Calculated properties

Neutral Si on the Ge site (site 4 of 7) in Ge7Si4C [No. 8] (periodic cell with 36 atoms) was studied in HSE06, where its DOS within ~0.4 eV of E_F equals 0.039 states/eV per atom. An Al dopant on a Cr site (4-fold site) in chromium carbide (Cr23C6) [No. 225] (1 of 23 replaced) was studied in SCAN (remark: doubtful: it includes the strain energy of another functional's geometry), where its substitution energy equals -0.02 eV. Within r²SCAN+D3(BJ), a neutral Ge vacancy defect (site 2 of 2) in strontium germanide (SrGe2) [No. 166] (periodic cell with 24 atoms) is found to have a calculated HOMO-LUMO gap of 0.145 eV. A Te dopant on a Se site (site 4 of 7) in TaW3SSe7 [No. 8] (x_Te = 14.3%) was studied in r2SCAN, where its DOS within ~0.4 eV of E_F equals 0.280 states/eV per atom. Within PBEsol, a (10-10) slab of La-Sc-Ni-Ga compound LaScNi2Ga2 [No. 164] (7.4 Å thin film) (remark: doubtful: the cells may differ in a second way, such as a distortion that only some of them made, so their differences needn't come from the stated change) is found to have a DOS within ~0.2 eV of E_F of 0.606 states/eV per atom. A (11-20) slab of ordered Rb0.8K0.2H [No. 166] (4.1 Å thin film) was studied in LDA, where its ionization potential equals 3.24 eV. A (010) slab of palladium tin phosphide (Pd2SnP) [No. 62] (9.2 Å thin film) was studied in r2SCAN, where its DOS within ~0.2 eV of E_F equals 0.472 states/eV per atom. A (110) slab of Mg-Pd-Al compound MgPd5Al4 [No. 123] (6.4 Å thin film) was studied in r2SCAN, where its DOS within ~0.2 eV of E_F equals 0.355 states/eV per atom. The (110) surface of Zr2MnRh [P4/mmm] (6.8 Å film) was studied in PBEsol, where its DOS spin polarization near E_F equals -46.30 % and its largest atomic spin magnetic moment equals 2.313 μ_B. A Li dopant on an Au site in Zr-Au compound ZrAu [No. 123] (1 of 16 replaced) was studied in r2SCAN, where its unit-cell parameter a equals 3.100 angstrom, its c equals 4.060 angstrom, its avg. dopant–NN distance (12 neighbors) equals 3.028 angstrom and its lattice volume change on a per-atom basis equals 0.273 %. Within HISS, the Nb-Sn compound Nb2Sn [No. 139] is found to have a DOS within ~0.2 eV of E_F of 0.310 states/eV per atom and an average electron speed at the Fermi level of 6.009 10⁵ m/s. The (100) surface of Zr3Cu4Al2 [C2/m] (8.7 Å film) was studied in r2SCAN, where its vacuum work function equals 3.88 eV. A (11-20) slab of Nb2CSb [No. 166] (11.4 Å thin film) was studied in LDA, where its DOS within ~0.2 eV of E_F equals 0.724 states/eV per atom. Within r2SCAN, a neutral Mo-on-Fe antisite in Hf2MoFe3 [R-3m] (24-atom cell, from the pure elements) (remark: not the ground state) is found to have a defect formation enthalpy ΔH_f of 0.09 eV. Within r²SCAN+rVV10, a neutral Mg vacancy defect in lithium magnesium iron oxide (LiMgFeO3) [No. 5] (periodic cell with 36 atoms) is found to have a total spin magnetic moment of the cell of 2 μ_B and a largest atomic spin magnetic moment of 3.985 μ_B. the Pd-Ag-Zn compound Pd2AgZn6 [No. 189] was studied in PBEsol, where its DOS within ~0.2 eV of E_F equals 0.286 states/eV per atom. A Sc dopant on a Zr site in C15 ZrMo2 (1 of 8 replaced) was studied in MACE-MPA-0 (machine-learned potential), where its substitution energy equals 0.33 eV. Within r2SCAN, a (11-20) slab of TiTaCN [No. 160] (7.7 Å thin film) is found to have an E_surf of 3.18 J/m². Within HSE06, the Sr-La-Ag compound Sr2LaAg6 [No. 191] is found to have a DOS within ~0.2 eV of E_F of 0.442 states/eV per atom. Within PBEsol, the Fe-Co compound Fe5Co2 [No. 166] is found to have a heat of formation of -0.02 eV atom⁻¹. A (100) slab of zirconium niobium antimonide (ZrNbSb) [No. 62] (7.3 Å thin film) was studied in HSEsol, where its calculated bandgap energy equals 0.00 eV. Pb3S2Se [No. 71] was studied in HSE06, where its calculated bandgap energy equals 0.81 eV. A (10-10) slab of cesium tin chloride (Cs2SnCl6) [No. 164] (18.7 Å thin film) was studied in HISS, where its calculated minimum vertical band gap equals 4.861 eV. Experimentally, bulk Cs2SnCl6 (cubic vacancy-ordered perovskite, Fm-3m) has an optical gap of 4.4 eV (powder, optical absorption). bismuth sulfide (Bi3S4) [No. 166] was studied in LDA, where its calculated bandgap energy equals 0.00 eV.